Benchmark for Li3AuO3 (P42/mnm)

Lattice constant c
- calculated, DFT (PBE): 3.611 Å
- experiment: 3.576 Å (X-ray powder diffraction)

Volume
- calculated, LDA+U: 10.21 Å³/atom
- calculated, r2SCAN meta-GGA: 10.55 Å³/atom
- calculated, DFT (PBE): 10.93 Å³/atom
- calculated, the RPA on the volume (on PBEsol's orbitals): 10.66 Å³/atom
- calculated, HSEsol: 10.29 Å³/atom
- calculated, r²SCAN+rVV10: 10.42 Å³/atom
- calculated, SevenNet-0 (machine-learned potential): 11.11 Å³/atom
- experiment: 10.60 Å³/atom (diffraction)

Lattice constant a
- calculated, DFT (PBE): 9.208 Å
- experiment: 9.111 Å (diffraction)

Density
- calculated, HSEsol: 6.13 g/cm³
- calculated, r²SCAN+rVV10: 6.05 g/cm³
- calculated, r2SCAN meta-GGA: 5.98 g/cm³
- calculated, DFT (PBE): 5.766 g/cm³
- experiment: 5.93 g/cm³ (powder, from unit cell)